Simulation summary

Calculations on EuAu5 in #191 with GGA-PBE yield a largest local magnetic moment (spin contribution) of 6.747 μB. In experiments on it, the ordered moment is 7 μB (single crystal, for Eu, 2 K, saturation magnetisation).
With GGA-PBE, we obtain for TiVSiGe in #8 a formation energy from the elements of -0.33 eV per atom.
With GGA-PBE, we obtain for SrCO3 in #62 a volume per atom of 14.9 Å³ per atom. As measured, it has a volume of 12.84 Å³/atom (diffraction).
Calculations on a nanosheet of TiSSe in #160 (5 layers) with PBE+D3(BJ) yield a cleavage energy of 0.50 J/m^2.
With r²SCAN, we obtain for GaAlAsBi in #160 a mean density of states in a window of roughly ±0.2 eV centred on EF of 0.048 states/eV per atom.
Calculations on ZrTe2 in #164 with LDA yield a mean density of states in a window of roughly ±0.2 eV centred on EF of 0.341 states/eV per atom and a mean magnitude of the group velocity on the Fermi surface of 5.348 10⁵ m/s.
Calculations on I incorporated on the Cl sublattice in B2 CsCl (1 in 16) with LDA (remark: doubtful: it includes the strain energy of another functional's geometry) yield a substitution energy E_sub of 1.00 eV.
Calculations on In5As3Sb2 in #44 with GGA-PBE yield a calculated band gap of 0.00 eV. In experiments on InAs0.6Sb0.4 (random alloy without CuPt ordering, F-43m), the band gap is 0.12 eV (film, 13 K, photoluminescence).
With HSEsol, we obtain for the (11-20) surface of HgZnSeTe in R3m (6.5 Å film) a calculated band gap of 1.74 eV.
With HSE06@PBE, we obtain for InAlO3 in #155 a calculated band gap of 4.16 eV.
With GGA-PBE, we obtain for the (110) surface of LiAg2Ge in Fm-3m (6.8 Å film) a mean NN distance of 2.745 Å, an extent of the slab's atomic coordinates along the surface normal of 4.645 Å and a separation of the closest pair of atoms of 2.695 Å.
With PET-OMAD-S (machine-learned potential), we obtain for a neutral Ge interstitial in Sc2Ge2Te5 in #164 (36-atom cell, from the pure elements) (remark: doubtful: it includes the strain energy of another functional's geometry) an E_f of 0.39 eV.
Calculations on the (110) surface of Ru2CoCu in Pmmm (8.4 Å film) with GGA-PBEsol (remark: doubtful) yield a vacuum work function of 5.15 eV.
With GGA-PBE, we obtain for beta-GeTe (remark: doubtful: it includes the strain energy of another functional's geometry) a formation energy from the elements of -0.07 eV per atom. In experiments on GeTe (R3m), the formation enthalpy is -33.5 kJ/mol.
Calculations on a (110) slab of SnPb2S3 in #139 (11.9 Å film) with GGA-PBE yield a surface energy of 0.11 J/m^2.
Calculations on a neutral Cu vacancy in CuS2 in #205 (24-atom cell) with LDA yield a mean density of states in a window of roughly ±0.4 eV centred on EF of 0.490 states/eV per atom.